NaNbSe2 (P63/mmc): calculated and measured properties

Lattice constant a
- expt.: 3.476 Å (diffraction)
- calculated, PBEsol: 3.517 Å
- calculated, PBE: 3.573 Å

Lattice constant c
- expt.: 15.366 Å (diffraction)
- calculated, PBE: 15.01 Å
- calculated, PBEsol: 14.89 Å

Volume
- expt.: 20.10 Å³/atom (diffraction)
- calculated, PET-OMat-S (machine-learned potential): 20.94 Å³/atom
- calculated, WC: 20.38 Å³/atom
- calculated, LAK: 21.09 Å³/atom
- calculated, PBE: 20.75 Å³/atom
- calculated, optB86b-vdW: 20.31 Å³/atom
- calculated, r²SCAN: 20.42 Å³/atom
- calculated, optB88-vdW: 20.89 Å³/atom
- calculated, vdW-DF-cx: 20.46 Å³/atom
- calculated, PET-OMAD-S+D3(BJ) (machine-learned potential): 18.97 Å³/atom
- calculated, HSE06+D3: 18.89 Å³/atom
- calculated, LDA: 19.3 Å³/atom
- calculated, r2SCAN+rVV10: 20.14 Å³/atom
- calculated, PBEsol: 19.96 Å³/atom
- calculated, HSE06: 20.16 Å³/atom